Benchmark for NaFeAs (P4/nmm)

### Néel temperature
| source | value | notes |
|---|---|---|
| r2SCAN linear response, Monte Carlo | 166 K | calculated |
| experiment | 41 K | spin-density-wave type magnetic transition |
| experiment | 40 K | approximate, spin-density-wave order |
| experiment | 42 K | in an orthorhombic phase that forms below 56 K, by neutron diffraction, on single crystals |

### Bulk modulus
| source | value | notes |
|---|---|---|
| r²SCAN | 47 GPa | calculated |
| PET-OMAD-S (machine-learned potential) | 48.47 GPa | calculated |
| PBEsol | 51.85 GPa | calculated |
| experiment | 52.3 GPa | powder, synchrotron X-ray diffraction below 2.1 GPa |

### Lattice constant c
| source | value | notes |
|---|---|---|
| PBEsol | 6.846 Å | calculated |
| PBE | 6.978 Å | calculated |
| experiment | 7.04 Å | tetragonal, powder, diffraction |